DFT results

LaYAl₂O₆ (P3̄m1); DFT (PBEsol); hole mass (harmonic mean over directions) 1.624 m_e
AuSn₄ (Ccce), uniaxially strained by +1.2% along [001]; DFT-LDA; lattice constant a 6.468 Å; lattice constant b 11.63 Å; lattice constant c 6.471 Å; density 9.166 g/cm³; mean distance to the nearest neighbour 2.844 Å; shortest distance from Au to its first shell of neighbours 2.844 Å [expt.: AuSn4 (Ccce): a = 6.516 Å (298 K, Bond X-ray diffractometry, on the paper's own axes); unstrained AuSn4 (η, PtSn4 type, Aea2): density 9.2 g/cm³]